Computed values

tetragonal NaGaSn2S6 [No. 122] was studied in DFT-HSE06, where its calculated energy band gap equals 3.2 eV. Within DFT-PBE, hexagonal YW3B2 [No. 191] is found to have a calculated energy band gap of 0.0 eV. PbBr2 [Fm-3m] was studied in vdW-DF-cx, where its calculated energy band gap equals 2.6 eV. In the lab, PbBr2 (Pnma) shows a band gap of 4.1 eV (8 K, two-photon excitation spectroscopy). YSi2 [P6/mmm] was studied in DFT-r2SCAN, where its calculated energy band gap equals 0.0 eV. In the lab, YSi2 (phase not stated) shows a band gap of 0 eV (metallic, no gap). tetragonal TlAgMn2Te4 [No. 82] was studied in r²SCAN+rVV10, where its calculated energy band gap equals 0.5 eV. Within DFT-r2SCAN, orthorhombic CuSi2P3 [No. 36] is found to have a calculated energy band gap of 0.0 eV. monoclinic VO (vanadium monoxide) [No. 12] was studied in DFT-r2SCAN, where its calculated energy band gap equals 1.6 eV. Within DFT-r2SCAN, monoclinic PbLu2F8 [No. 12] is found to have a calculated energy band gap of 6.1 eV.